wurtzite InN in P63mc | MACE-MPA-0 (machine-learned potential) | average volume per atom: 16 A^3/atom [lab value: volume = 15.39 Å³/atom (diffraction)]
cubic NaBaZnSb in No. 216 | DFT-PBEsol | formation energy from the elements: -0.5 eV/atom